- Zr3GeO8 (space group Immm, orthorhombic), [010] axis strained uniaxially by +2%: PBE0@PBE calculated lowest direct bandgap 4.580 eV
- nickel(II) orthosilicate spinel, (111)-plane biaxial strain: +2.4%: MACE-MPA-0 (machine-learned potential) E_strain 13.41 meV atom⁻¹, half-trace of the in-plane stress tensor (compression negative) 8.923 GPa
- Pt3SSe5, two-dimensional (2D) nanosheet: LDA (remark: doubtful) electron affinity (EA) 4.77 eV
- zirconium orthogermanate (space group C2/m, monoclinic): PBEsol enthalpy of formation -2.52 eV/atom
- cadmium(II) fluoride, two-dimensional (2D) nanosheet: PBEsol mean nearest-neighbour distance 2.243 angstrom, thickness t measured between outermost atomic centres 1.992 angstrom, lattice constant a 3.481 angstrom, avg. NN distance at the F site (3 neighbors) 2.243 angstrom
- Ag2GaAlS4 (space group I-4), +2.4% biaxial strain in the (001) plane: PBEsol E_strain 4.717 meV atom⁻¹, half-trace of the in-plane stress tensor (compression negative) 1.488 GPa
- Fe3CoNi2 (space group C2/m, monoclinic), [001] axis strained uniaxially by -1%: PBEsol calculated bandgap energy 0.00 eV
- SnGeO2 (space group R-3m, rhombohedral): PBEsol enthalpy of formation -0.78 eV/atom
- copper gallium disulfide (space group Amm2, orthorhombic): r2SCAN density ρ 4.369 g/cm^3, mean nearest-neighbour distance 2.269 angstrom, lattice constant a 7.522 angstrom, b 7.517 angstrom, length of lattice vector c 10.62 angstrom [experimental value: CuGaS2 (gallite, I-42d): density 4.4 g/cm³]
- Pb2YInSe5 (space group Cmc21): PBEsol density ρ 6.987 g/cm^3, mean nearest-neighbour distance 2.744 angstrom, lattice constant a 4.102 angstrom, b 18.08 angstrom, length of lattice vector c 12.98 angstrom, avg. NN distance at the Pb site (8 neighbors) 3.249 angstrom
- Mn3Ni2Si (space group Fd-3m): r2SCAN+rVV10 DOS within ~0.4 eV of E_F 0.367 states/eV per atom, spin polarisation in the vicinity of the Fermi level 7.66 %, maximum local spin moment 3.579 μB
- PtSSe, two-dimensional (2D) nanosheet: WC calculated lowest direct bandgap 1.653 eV
- 2H-WSe2 (space group P63/mmc): GFN1-xTB (tight binding) atomic volume 18.9 Å³/atom [experimental value: volume 20.26 Å³/atom (diffraction)]
- HfTi2VO8 (space group Pmmm), -1% uniaxial strain along [001]: MACE-MPA-0 (machine-learned potential) atomic volume 11.1 Å³/atom
- Al2InGa3As6 (space group P31m, trigonal): HSE06@PBE calculated bandgap energy 1.16 eV
- 2H-SiC (space group P63mc), started as wurtzite: PBEsol (remark: doubtful: it includes the strain energy of another functional's geometry) enthalpy of formation -0.27 eV/atom [experimental value: SiC (phase not stated): formation enthalpy -65.3 kJ/mol (298 K, marked uncertain)]